{"formula": "L12 NbRh3", "xc": "SCAN", "density of states within about 0.2 eV of the Fermi level [states/eV per atom]": 0.488, "mean Fermi velocity [10⁵ m/s]": 5.675}
{"formula": "AlB2-type VB2", "sg": "#191", "xc": "optB86b-vdW", "density of states within about 0.2 eV of the Fermi level [states/eV per atom]": 0.410, "mean Fermi velocity [10⁵ m/s]": 4.843, "Drude plasma energy (mean over directions) [eV]": 5.972, "Drude plasma energy (in the basal plane) [eV]": 5.666, "Drude plasma energy (along c) [eV]": 6.540, "resistivity times mean free path, ρλ (mean over directions) [10⁻¹⁶ Ω m²]": 7.218}
{"formula": "D022 TaAl3", "case": "at 9 GPa", "xc": "PBE", "density of states within about 0.2 eV of the Fermi level [states/eV per atom]": 0.146}
{"formula": "Rb2WCl6 (rubidium tungsten chloride)", "sg": "#225", "case": "lattice fixed to that of Cs2WCl6", "xc": "r²SCAN", "density of states within about 0.2 eV of the Fermi level [states/eV per atom]": 1.444}
{"formula": "Ti-Ag-Al compound TiAg2Al", "sg": "#99", "xc": "WC", "density of states within about 0.2 eV of the Fermi level [states/eV per atom]": 0.619, "mean Fermi velocity [10⁵ m/s]": 3.894}
{"formula": "Sb2AlNAs2", "sg": "#119", "xc": "PBEsol", "density of states within about 0.2 eV of the Fermi level [states/eV per atom]": 0.378}
{"formula": "AlB2-type MgB2", "sg": "P6/mmm", "case": "-2.4% biaxial strain in the (11-20) plane, other dimensions held", "xc": "PBE", "density of states within about 0.2 eV of the Fermi level [states/eV per atom]": 0.228, "mean Fermi velocity [10⁵ m/s]": 8.490, "Drude plasma energy (mean over directions) [eV]": 7.265, "resistivity times mean free path, ρλ (mean over directions) [10⁻¹⁶ Ω m²]": 8.638, "energy relative to the unstrained cell [meV/atom]": 14.10, "mean in-plane stress, positive in tension [GPa]": -10.30, "expt.": "MgB2 (P6/mmm): plasma energy = 6.3 eV (roughly, along c, from the spectral weight below 1.7 eV, at room temperature, by ellipsometry and reflectivity, on a single crystal)"}
{"formula": "fluorite-type PtSn2", "sg": "Fm-3m", "xc": "optB86b-vdW", "density of states within about 0.2 eV of the Fermi level [states/eV per atom]": 0.355, "mean Fermi velocity [10⁵ m/s]": 9.070}
{"formula": "NiSn2", "sg": "P-3m1", "xc": "RPBE", "density of states within about 0.2 eV of the Fermi level [states/eV per atom]": 0.469, "mean Fermi velocity [10⁵ m/s]": 8.451}
{"formula": "TaRuCN", "sg": "#156", "xc": "PW91", "density of states within about 0.2 eV of the Fermi level [states/eV per atom]": 0.349, "mean Fermi velocity [10⁵ m/s]": 5.849}
{"formula": "Fe", "sg": "#225", "xc": "PBEsol+SOC", "remark": "doubtful", "density of states within about 0.2 eV of the Fermi level [states/eV per atom]": 1.600, "mean Fermi velocity [10⁵ m/s]": 3.749}
{"formula": "Ba2N", "sg": "R-3m", "case": "+2.4% biaxial strain in the (0001) plane, other dimensions held", "xc": "r2SCAN+D4", "density of states within about 0.2 eV of the Fermi level [states/eV per atom]": 0.467, "mean Fermi velocity [10⁵ m/s]": 3.441}
{"formula": "Nb2AlC MAX phase", "sg": "#194", "case": "under uniaxial strain of +3.6% in the [0001] direction", "xc": "r²SCAN", "density of states within about 0.2 eV of the Fermi level [states/eV per atom]": 0.367, "energy relative to the unstrained cell [meV/atom]": 14.00, "uniaxial stress, positive in tension [GPa]": 8.761}
{"formula": "ZnSe (zinc selenide)", "sg": "#194", "xc": "PBEsol", "remark": "doubtful", "density of states within about 0.2 eV of the Fermi level [states/eV per atom]": 0.101}
{"formula": "γ-TiAl", "sg": "#123", "case": "at 10 GPa", "xc": "LDA", "density of states within about 0.2 eV of the Fermi level [states/eV per atom]": 0.836, "mean Fermi velocity [10⁵ m/s]": 3.968}
{"formula": "HfZrCSi", "sg": "#123", "xc": "LDA", "density of states within about 0.2 eV of the Fermi level [states/eV per atom]": 0.185, "mean Fermi velocity [10⁵ m/s]": 4.279}
{"formula": "W-Ta compound WTa3", "sg": "#123", "xc": "PW91", "density of states within about 0.2 eV of the Fermi level [states/eV per atom]": 1.098, "mean Fermi velocity [10⁵ m/s]": 5.481}
{"formula": "AuInO2 (gold indium oxide)", "sg": "#194", "xc": "PBEsol", "remark": "doubtful", "density of states within about 0.2 eV of the Fermi level [states/eV per atom]": 0.065}
{"formula": "Ti-Cd compound TiCd", "sg": "#129", "xc": "PBEsol", "density of states within about 0.2 eV of the Fermi level [states/eV per atom]": 0.575, "Drude plasma energy (mean over directions) [eV]": 4.338, "Drude plasma energy (in the basal plane) [eV]": 4.546, "Drude plasma energy (along c) [eV]": 3.888, "resistivity times mean free path, ρλ (mean over directions) [10⁻¹⁶ Ω m²]": 14.32, "resistivity times mean free path, ρλ (in the basal plane) [10⁻¹⁶ Ω m²]": 12.55}
{"formula": "TaVC2 (tantalum vanadium carbide)", "sg": "#164", "case": "lattice fixed to that of MoVC2", "xc": "revPBE", "density of states within about 0.2 eV of the Fermi level [states/eV per atom]": 0.701, "mean Fermi velocity [10⁵ m/s]": 3.316}
{"formula": "WMoNSi", "sg": "Pmm2", "xc": "PBEsol", "density of states within about 0.2 eV of the Fermi level [states/eV per atom]": 0.420, "mean Fermi velocity [10⁵ m/s]": 3.738, "shear modulus (Hill average) [GPa]": 99.47, "Young's modulus (Hill average) [GPa]": 265.8, "Drude plasma energy (mean over directions) [eV]": 4.088, "resistivity times mean free path, ρλ (mean over directions) [10⁻¹⁶ Ω m²]": 14.31}
{"formula": "TaNbC2 (tantalum niobium carbide)", "sg": "#187", "xc": "PBE", "density of states within about 0.2 eV of the Fermi level [states/eV per atom]": 0.450, "mean Fermi velocity [10⁵ m/s]": 5.910}
{"formula": "LaCu2Si2 (lanthanum copper silicide)", "sg": "#139", "xc": "PBEsol", "density of states within about 0.2 eV of the Fermi level [states/eV per atom]": 0.287}
{"formula": "Ir-Al compound IrAl2", "sg": "#123", "xc": "r²SCAN", "density of states within about 0.2 eV of the Fermi level [states/eV per atom]": 0.271, "mean Fermi velocity [10⁵ m/s]": 9.724, "Drude plasma energy (mean over directions) [eV]": 6.865, "Drude plasma energy (in the basal plane) [eV]": 7.410, "Drude plasma energy (along c) [eV]": 5.617, "resistivity times mean free path, ρλ (mean over directions) [10⁻¹⁶ Ω m²]": 11.99}